Calculated properties

With r2SCAN, we obtain for F6LuTi (space group Fm-3m, No. 225) a density of 4.05 g/cm³, an energy above competing phases of 48 meV/atom and a cohesive energy of 5.76 eV/atom.
Calculations on Mg3Se2Te (space group Imm2, No. 44) with HSEsol yield a volume of 28.1 Å³ per atom.
Calculations on FO3V2 (space group Pc, No. 7) with r2SCAN+U yield a formation energy of -2.64 eV per atom.
With r2SCAN+rVV10, we obtain for Cs4FeI2Se2 (space group Immm, No. 71) a formation energy of -1.36 eV per atom.
With r2SCAN, we obtain for Gd2CuO4 (gadolinium cuprate) (space group I4/mmm, No. 139) a volume of 12.8 Å³ per atom. Experimentally, it has a volume of 12.85 Å³/atom (diffraction).
With r2SCAN, we obtain for K3Pd2F12 (space group P-4m2) a density of 3.33 g/cm³, an energy above competing phases of 22 meV/atom, a cohesive energy of 3.31 eV/atom and a states at Fermi level of 0.71 per eV per atom.
With r2SCAN+U, we obtain for RaFeO3 (space group C2/m) a volume of 14.3 Å³ per atom.
Calculations on CdNa2S4Ti (space group P2/c, No. 13) with r2SCAN+rVV10 yield a mass that the first step takes up as O2 of 9.6 %.
With HSE06+D3, we obtain for Bi2SeTe2 (space group R-3m, No. 166) a formation energy of -0.33 eV per atom. In experiments on it, the formation enthalpy is -112 kJ/mol.
Calculations on SrH2 (strontium hydride) (space group P6_3/mmc, No. 194) with r2SCAN yield a net magnetic moment of 0.00 μB per atom.
With r2SCAN+U, we obtain for AlNaO4Si (space group P-3, No. 147) a density of 2.80 g/cm³ and an energy above competing phases of 32 meV/atom. When AlNaO4Si (nepheline (hexagonal), P63) is measured, the density is 2.61 g/cm³.
Calculations on Co2O9RhSr3 (space group Cm, No. 8) with r2SCAN+U yield a volume of 11.9 Å³ per atom.